DFT results

When AgZr (P4/nmm) is measured, the volume is 19.85 Å³/atom (diffraction). At the EAM (force field) level, rhombohedral AgZr in R-3m shows a cell volume per atom of 20.4 Å³ per atom.
In experiments on InAs (F-43m), the volume is 27.79 Å³/atom (diffraction). According to GFN1-xTB (tight binding), wurtzite indium(III) arsenide has a cell volume per atom of 28.1 Å³ per atom.
Measurements on HfRh3 (Pm-3m) find a volume of 14.96 Å³/atom (diffraction). At the r2SCAN meta-GGA level, HfRh3 in Pm-3m shows a cell volume per atom of 15.0 Å³ per atom.
As measured, Ru (P63/mmc) has a volume of 13.55 Å³/atom (diffraction). According to DFT (PBE), hcp ruthenium metal has a cell volume per atom of 13.8 Å³ per atom.
According to SevenNet-l3i5 (machine-learned potential), tetragonal Nb3SnPb2O9 in P4/mmm has a cell volume per atom of 13.9 Å³ per atom.
When Na2Te (Fm-3m) is measured, the volume is 32.42 Å³/atom (diffraction). At the r2SCAN meta-GGA level, cubic sodium telluride in Fm-3m shows a cell volume per atom of 32.1 Å³ per atom.
At the PBE+U level, trigonal VCuCsO4 in P31c shows a cell volume per atom of 19.3 Å³ per atom.
According to DFT (PBEsol), ZrTiGe2Si2 in F222 has a cell volume per atom of 16.0 Å³ per atom.
At the GFN1-xTB (tight binding) level, GeSi2N4 in P21/m (-3% biaxial strain in the (001) plane) shows a cell volume per atom of 11.4 Å³ per atom.
According to MEAM (force field), tetragonal Al3Co in P4/mmm (+1.6% biaxial strain parallel to (001)) has a cell volume per atom of 14.3 Å³ per atom.
In the lab, MnBi (P63/mmc) at ambient pressure shows a volume of 24.50 Å³/atom (diffraction). According to MACE-MPA-0 (machine-learned potential), hexagonal manganese bismuth in P6_3/mmc (at 3 GPa) has a cell volume per atom of 21.7 Å³ per atom.
According to DFT (PBEsol), trigonal AlGaNP in P3m1 has a cell volume per atom of 15.0 Å³ per atom.
According to DFT-LDA, orthorhombic Al8CuNi6Pt in Pmmm (-1% uniaxial deformation along [001]) has a cell volume per atom of 11.9 Å³ per atom.
As measured, RuTa (P4/mmm) has a volume of 15.96 Å³/atom (diffraction). At the PET-OMat-S (machine-learned potential) level, tetragonal RuTa shows a cell volume per atom of 16.0 Å³ per atom.
According to r2SCAN meta-GGA, perovskite barium zirconium sulfide in Pnma has a cell volume per atom of 24.8 Å³ per atom.
At the PET-OMat-S (machine-learned potential) level, orthorhombic Ga2In2PSb3 in Amm2 shows a cell volume per atom of 30.7 Å³ per atom.